Computed values

formula & symmetry & theory & remark & result & measured \\
\hline
triclinic cupric tungstate & - & AM05 & - & spin magnetic moment μ$_S$ on the copper atom 0.51 μB & ordered moment = 0.67 μB (triclinic cuproscheelite, for Cu) \\
V$_2$CuS$_4$ & Fd$\bar{3}$m & OFR2 & - & spin magnetic moment μ$_S$ on the copper atom 0.00 μB; spin magnetic moment μ$_S$ on the vanadium atom 1.24 μB & - \\
CuCdSe$_2$O$_6$ & P2$_1$/c & revPBE+D3 & - & spin magnetic moment μ$_S$ on the copper atom 0.61 μB & - \\
CuHg(SeO3)2 & P21/c & vdW-DF-cx & - & spin magnetic moment μ$_S$ on the copper atom 0.58 μB & - \\
Cs$_2$CuCl$_4$ (caesium tetrachlorocuprate) & Pnma & B3LYP & - & spin magnetic moment μ$_S$ on the copper atom 0.64 μB & - \\
Rb$_2$CuCl$_4$ (rubidium tetrachlorocuprate(II)) & Cmce & r²SCAN+U+rVV10 & - & spin magnetic moment μ$_S$ on the copper atom 0.59 μB & - \\
green phase Er-211 & - & PBEsol & 4f moments left out & spin magnetic moment μ$_S$ on the copper atom 0.53 μB & - \\